Formula  Symmetry  Theory  Remark  Calculated energy gap [eV]  expt.
Y2Hf2O5Se2  I4/mmm  hybrid DFT (HSE06)  -  3.04  -
K4Zr5O12  P-3m1  hybrid DFT (HSE06)  -  4.64  -
Cu2CdSiSe4  I-42m, tetragonal  hybrid DFT (HSE06)  -  1.53  -
CaTm2Te4  P2/m  r²SCAN+rVV10  4f levels left out  0.87  -
M'-type dysprosium tantalate  -  hybrid DFT (HSE06)  4f levels left out  5.69  -
Ge4Se3S  Pmn21, orthorhombic  G0W0 with spin-orbit coupling  -  1.00  GeS0.25Se0.75 (alloy, Pnma): band gap 1.27 eV (nanostructure, diffuse reflectance)
SrBe(PO4)F  P21/c, monoclinic  r²SCAN+rVV10  -  6.77  -
AgIn15As16  I-43m, cubic  hybrid DFT (HSE06)  -  0.00  -
GaSiTe  R-3m, rhombohedral  HSE06+D3  -  0.94  -
Hg3Al2Se6  C2  DD-r²SCANH with spin-orbit coupling  -  1.70  -
CsYCdTe3  Cmcm, orthorhombic  hybrid DFT (HSE06)  -  2.31  -
ScB3O6  Ibam, orthorhombic  HSE06 with spin-orbit coupling  -  5.86  -
Rb16Hg7ZnF32  Pmmm, orthorhombic  r²SCAN0  -  4.70  -
In2AsP  P-4m2, tetragonal  r²SCANh  -  0.99  -
Mg5CdS6  P31m, trigonal  r²SCAN+rVV10  -  3.59  -
CdCl2-type nickel chloride  R-3m, rhombohedral  r²SCAN+rVV10  -  2.34  band gap 4.7 eV
SiTe  Cmc21  hybrid DFT (HSE06)  -  0.99  SiTe (amorphous): optical gap 1.24 eV (mobility edge to mobility edge transition, pump-probe reflectivity)
Pb4SnTeS4  R3m, rhombohedral  hybrid DFT (HSE06)  -  0.69  -
La17YBi6O36  P1  r²SCANh  -  3.74  -
Tb2Ni2Sn  P4/mbm, tetragonal  r²SCAN+rVV10  4f levels left out  0.00  -
CuHg2BS4  I-4, tetragonal  DFT (r2SCAN)  -  0.43  -
ZnRh2O4  Fd-3m  hybrid DFT (HSE06)  -  2.90  band gap 2.2 eV (spinel, approximate value)
cesium pentafluorotellurate(IV)  Pnma, orthorhombic  hybrid DFT (HSE06)  -  6.44  -
tetragonal rutile tin dioxide  -  HSE06+D3  -  3.13  band gap 3.6 eV (bulk)